Simulation summary

Compound  Space group  System  Theory  Mean atomic volume [A^3/atom]  measured
Ga4AlN4As  I-4m2  -  r2SCAN+SOC  13.0  -
tetragonal V₇Re  I4/mmm, No. 139  -  r²SCAN  13.4  -
cubic Be₃ZnSe₄  P4̄3m, No. 215  external pressure of 7.5 GPa  GFN1-xTB (tight binding)  17.2  -
rhombohedral InGa₂B₂P₅  R3m, No. 160  external pressure of 1.5 GPa  SevenNet-0 (machine-learned potential)  17.1  -
InAlP2  P3m1  -0.75% uniaxial strain along [0001]  LDA  22.2  -
orthorhombic ZrGeO₄  Cmmm, No. 65  -  HSE06  11.1  ZrGeO4 (I41/a): volume = 10.41 Å³/atom (diffraction)
rhombohedral HgCd₄STe₄  R3m, No. 160  -  SOGGA  31.9  -
monoclinic BaSe₂  C2/m, No. 12  -  LDA  29.3  BaSe2 (C2/c): volume = 33.10 Å³/atom (diffraction)
monoclinic NaCu₂PSeS₃  Cm, No. 8  -  r²SCAN  19.7  -
cubic Ti₃Sn  Pm3̄m, No. 221  uniaxial strain ∥ [111]: +1%  HSEsol  17.4  -
tetragonal Na₂SCl₄IBr  I4, No. 79  -  PBEsol+D3  26.1  -
tetragonal LaTa₂Ir₂  I4/mmm, No. 139  -  HSE06  21.1  -
tetragonal Mo₄CoSi  I422, No. 97  -  MACE-MPA-0 (machine-learned potential)  14.1  -
tetragonal Pb₂TiZrO₆  P4mm, No. 99  -  r²SCAN  13.7  -
orthorhombic Be₄SO₃  Amm2, No. 38  (001) in-plane biaxial strain of +2%  optB86b-vdW  9.3  -
tetragonal GaBP₂  P4̄m2, No. 115  external pressure of 4 GPa  PET-OMAD-S (machine-learned potential)  14.9  -
trigonal CaMg₂P₂  P3̄m1, No. 164  -  LDA  20.7  -
ZrTaSi2  P21/m  -  MS-PBEl  16.3  -
tetragonal Zr₂Ni₂GaSb  I4̄2d, No. 122  -  GAM  18.4  -
hexagonal ScRu₃B₂  P6/mmm, No. 191  -  r2SCAN+SOC  12.5  -
rhombohedral Hg₃ZnSTe₃  R3m, No. 160  -  PBEsol  30.4  -
tetragonal HgZnSn₂Sb₄  I4̄, No. 82  -  r²SCAN  33.2  -
In3WTe2  I4/mmm  -  r2SCAN-L  29.0  -
B19 WIr  Pmma  +1.5% biaxial strain in the (100) plane  optB88-vdW  15.5  unstrained WIr (Pmma): volume = 14.78 Å³/atom (diffraction)
monoclinic GaAl₆P₃As₄  C2/m, No. 12  -  LDA  16.9  -
rhombohedral Sc₂MgSe₄  R3m, No. 160  -  SCAN+rVV10  26.0  -
hexagonal Nb₂AgC  P6₃/mmc, No. 194  -  HSE06  15.1  -
rhombohedral Sr₂AuN  R3m, No. 160  -  r²SCAN  24.3  Sr2AuN (Cmcm): volume = 23.61 Å³/atom (diffraction)
BeLiAgGeS4  I-4  -  CAM-B3LYP+SOC  19.2  -
orthorhombic Ca₂Pt₅AuAl₄  Cmmm, No. 65  -  r²SCAN  17.9  -
HfWTi2C4  R3m  -  PET-OMAD-S (machine-learned potential)  10.5  -
orthorhombic WP  -  (010) in-plane biaxial strain of -2%  r2SCAN-L  14.5  unstrained WP (Pnma): volume = 14.39 Å³/atom (diffraction)